{"formula": "scheelite-type SrMoO4", "sg": "I41/a", "case": "temperature: 300, grain: 20", "xc": "PBEsol", "maximum directional κ_lat at T = 300 K from the phonon BTE with PBEsol force constants [W/m-K]": 3.20, "average lattice thermal conductivity of the isotopically pure crystal at 300 K (BTE, PBEsol) [W/m-K]": 3.11, "proportion of heat-carrying phonon scattering caused by 4-phonon interactions at 300 K (Peierls-Boltzmann equation, DFT-PBEsol) [%]": 8.1, "phonon mean free path at 50% cumulative lattice thermal conductivity at 300 K (BTE, PBEsol) [nm]": 13.8, "κ_lat (a axis, 300 K, PBEsol BTE) [W/m-K]": 3.20, "BTE-calculated LTC parallel to the b axis at 300 K using the PBEsol functional [W/m-K]": 3.20, "measured": "thermal conductivity = 4.2 W/(m K) (in the basal plane, 300 K)"}
{"formula": "GaLiS4Zn2", "sg": "I-42m", "case": "temperature: 300", "xc": "PBEsol", "maximum directional κ_lat at T = 300 K from the phonon BTE with PBEsol force constants [W/m-K]": 16.31, "average lattice thermal conductivity of the isotopically pure crystal at 300 K (BTE, PBEsol) [W/m-K]": 15.89, "proportion of heat-carrying phonon scattering caused by 4-phonon interactions at 300 K (Peierls-Boltzmann equation, DFT-PBEsol) [%]": 12.3, "phonon mean free path at 50% cumulative lattice thermal conductivity at 300 K (BTE, PBEsol) [nm]": 222.6, "κ_lat (a axis, 300 K, PBEsol BTE) [W/m-K]": 14.92, "BTE-calculated LTC parallel to the b axis at 300 K using the PBEsol functional [W/m-K]": 14.92}